First-principles data

r²SCAN+D3(BJ)-ATM gives a (010) slab of NbVO$_{5}$ (Cm) (d$_{slab}$ = 3.7 Å) a calculated smallest direct gap of 2.700 eV. GLLB-SC gives a 2D form of beta-indium(II) selenide (N = 2 layers) a calculated smallest direct gap of 2.042 eV. Experiment gives bulk InSe (P63/mmc) a band gap of 1.34 eV (12 K, photoluminescence). GGA-PBE predicts that the (100) surface of Ga4AlSb5 (Imm2) (4.4 Å film) has a calculated smallest direct gap of 1.322 eV. Experiment gives Al0.2Ga0.8Sb (alloy, F-43m) a band gap of 0.94 eV (300 K, cast ingot, p-type 8.6e17 to 2.8e18 cm-3, optical). r²SCAN+D4 predicts that 2H-gallium monoarsenide has a calculated smallest direct gap of 0.944 eV. When GaAs (F-43m) is measured, the band gap is 1.42 eV (300 K, bulk). HSE06@PBE predicts that a 2D form of α-diarsenic tritelluride (N = 2 layers) has a calculated smallest direct gap of 0.970 eV. In the lab, bulk As2Te3 (C2/m) shows a band gap of 1.0 eV (298 K). HSE gives a (110) slab of β-dimagnesium silicide (d$_{slab}$ = 4.5 Å) a calculated smallest direct gap of 1.113 eV. As measured, bulk Mg2Si (Fm-3m) has a smallest direct gap of 2.17 eV. HSE06@PBE predicts that a (100) slab of Zn$_{3}$SSe$_{2}$ (Cmc2$_{1}$) (d$_{slab}$ = 17.6 Å) has a calculated smallest direct gap of 3.015 eV. r²SCANh+D4 gives a (10-10) slab of zinc monoxide (d$_{slab}$ = 11.4 Å) a calculated smallest direct gap of 2.123 eV. Measurements on bulk ZnO (P63mc) find a band gap of 3.4 eV (298 K). non-SCC DFTB+LJ (tight binding) gives a 2D form of boron nitride (Fmm2) (N = 3 layers) a calculated smallest direct gap of 3.799 eV. In experiments on BN (hexagonal (layered), P63/mmc), the smallest direct gap is 6.42 eV (film, 300 K, photocurrent excitation spectroscopy). GGA-PBE predicts that Sn$_{3}$Ge$_{3}$SeS$_{2}$Te$_{3}$ (Cm) has a calculated smallest direct gap of 0.214 eV. rSCAN predicts that a (11-20) slab of wurtzite mercury(II) sulfide (d$_{slab}$ = 6.2 Å) (remark: doubtful: the cells may differ in a second way, such as a distortion that only some of them made, so their differences needn't come from the stated change) has a calculated smallest direct gap of 2.489 eV. Measurements on bulk HgS (hexagonal, P3121) find a band gap of 2.0 eV (300 K). GGA-PBE predicts that a (11-20) slab of cadmium silicon diphosphide (thickness ≈ 8 Å, indices referred to the ordered cell, Sb substituted for the outermost P) has a calculated smallest direct gap of 0.597 eV. HSE gives a (11-20) slab of MgS$_{2}$ (R-3m) (d$_{slab}$ = 7.9 Å) a calculated smallest direct gap of 2.405 eV. GGA-PBE gives the (11-20) surface of wurtzite AlN (P63mc) (7.8 Å film) a calculated smallest direct gap of 2.850 eV. Experimentally, bulk AlN (wurtzite, P63mc) has a band gap of 6.02 eV (298 K). DFT-LDA gives a (100) slab of Sn$_{2}$SSe (Pmn2$_{1}$) (d$_{slab}$ = 6.2 Å) a calculated smallest direct gap of 0.852 eV. HSE predicts that a (001) slab of rutile hafnium(IV) oxide (d$_{slab}$ = 6.4 Å) has a calculated smallest direct gap of 5.759 eV. Measurements on bulk HfO2 (monoclinic, P21/c) find a smallest direct gap of 5.61 eV (powder, 300 K, diffuse reflectance). GGA-PBEsol predicts that KSrCO$_{3}$F (P-6m2) has a calculated smallest direct gap of 4.186 eV. Experiment gives it an optical gap of 6.36 eV (single crystal, UV transmission cut-off wavelength). HSE06@PBE predicts that CuPt-ordered AlGaAs$_{2}$ has a calculated smallest direct gap of 1.559 eV. r²SCAN+D3(BJ)-ATM predicts that CdTeMoO$_{6}$ (P-42$_{1}$m) has a calculated smallest direct gap of 3.588 eV. As measured, it has a band gap of 3.59 eV (tetragonal). GGA-PBEsol gives a (111) slab of vacancy-ordered double perovskite rubidium hexabromostannate(IV) (d$_{slab}$ = 19.1 Å) a calculated smallest direct gap of 1.347 eV. GGA-PBEsol predicts that a (11-20) slab of KTiPBr (R3m) (d$_{slab}$ = 7.5 Å) (remark: doubtful: the gap is so narrow that the bands may be crossed or inverted) has a calculated smallest direct gap of 0.102 eV. vdW-DF-C09 predicts that a (10-10) slab of indium mononitride (d$_{slab}$ = 12.3 Å) has a calculated smallest direct gap of 0.277 eV. Experiment gives bulk InN (wurtzite, P63mc) a band gap of 0.7 eV (298 K, approximate). PBEsol+D3 predicts that a 2D form of In$_{2}$SeS (P2$_{1}$/m) (thickness 1 layer) has a calculated smallest direct gap of 1.824 eV. GGA-PBEsol predicts that the (010) surface of TiGeO4 (Cmmm) (9.8 Å film) has a calculated smallest direct gap of 0.568 eV. HSEsol predicts that HfZrS$_{4}$ (P2/m) has a calculated smallest direct gap of 1.592 eV. HSE predicts that a (001) slab of RbBiO$_{2}$ (C2/c) (d$_{slab}$ = 10.1 Å) has a calculated smallest direct gap of 3.208 eV. HSE06@PBE predicts that a (11-20) slab of caesium hexafluorobismuthate (R-3) (d$_{slab}$ = 4.1 Å) has a calculated smallest direct gap of 5.347 eV. PBE+D3(BJ) gives InGaO$_{2}$ (R3m) a calculated smallest direct gap of 0.278 eV. rev-vdW-DF2 gives a 2D form of alpha-stannous selenide (Pnma) (N = 4 layers) a calculated smallest direct gap of 0.913 eV. Experiment gives bulk SnSe (orthorhombic (GeS-type, Pnma)) a smallest direct gap of 1.07 eV (single crystal, 20 K, photoreflectance). HSE06@PBE predicts that a sheet of BiInSe2Te (R3m) (2 layers) has a calculated smallest direct gap of 1.596 eV. GGA-PBE gives HT-lithium cobalt dioxide a calculated smallest direct gap of 1.167 eV. HSE06@PBE gives perovskite sodium metaantimonate a calculated smallest direct gap of 2.992 eV. In experiments on NaSbO3 (ilmenite, R-3), the band gap is 3.6 eV.